{"compound": "CrSnO2", "space_group": "P63/mmc", "system": "neutral Cr self-interstitial (Cr_i), 32-atom supercell", "method": "r2SCAN meta-GGA", "density of states within about 0.4 eV of the Fermi level [states/eV per atom]": 0.157, "spin polarisation near the Fermi level [%]": 16.64, "net spin moment of the cell [μB]": 27.33, "largest spin moment on one atom [μB]": 2.918}
{"compound": "WMoPt4", "space_group": "P4/mmm", "system": "(110) surface, 5.8 Å film", "method": "SCAN+rVV10", "remark": "doubtful: it includes the strain energy of another functional's geometry", "surface energy [J/m2]": 3.13}
{"compound": "Co3Pt4Cu(1 1 0) surface", "space_group": "P4/mmm", "system": "5.7 Å thick layer", "method": "optB88-vdW", "work function [eV]": 5.22}
{"compound": "TiSb", "space_group": "P213", "method": "r2SCAN meta-GGA", "formation energy [eV/atom]": -0.54, "observed": "TiSb (P63/mmc): formation enthalpy = -127 kJ/mol, or -0.656 eV per atom (give or take 0.025, at 298 K, by direct synthesis calorimetry)"}